Simulation summary

crystal  symmetry  system  experiment  method  theoretical band gap [eV]
ZrSnSe2Te2  Pm  sheet, 2 layers  -  PBEsol  0.0
C1 O2  -  (0001)-oriented film, ~8 Å thick, outermost O replaced by Se  -  PW91  1.5
Co1 Ga1  -  (110)-oriented film, approximately 12 Å thick  -  r2SCAN  0.0
TaNbP2  P-6m2  (11-20) surface, 4.9 Å film  -  PBEsol  0.0
antifluorite K2Te  -  -  -  rSCAN  2.5
CuAu-ordered AlGaAs2  P-4m2  -  -  GW (G0W0 from PBEsol)  1.5
Si4 Ti1 V1  Amm2  (010) facet, slab thickness = 3.5 Å  -  PW91  0.0
ZrTi2N3  Immm  (001) surface, 18.6 Å film  -  LDA  0.0
Nb1 S4 Sc1  P2/m  nanosheet, thickness of 2 layers  -  PBE+D3(BJ)  0.0
Cl1 K1  -  -  band gap 8.7 eV  HSE06  6.4
ordered Al0.5Ga0.5N  P3m1  (11-20) facet, slab thickness = 4.7 Å  -  PBE0@PBE  3.6
As1 Cu1 Ga1 Pt1  P3m1  (11-20) facet, slab thickness = 5.7 Å  -  PBEsol  0.0
ZrPt3Se8  -  sheet  -  PBE  0.5
Ge1 In1 O7 Sc1 Si1  P1  -  -  PBEsol  3.3
zinc blende SnC  -  (110) facet, hydrogen-terminated film, 8.9 Å thick  -  HSE06@PBE  2.5
Sb2 Te3  Pnma  nanosheet, 1L  bulk Sb2 Te3 (rhombohedral, R-3m): band gap 0.3 eV  HSEsol  1.2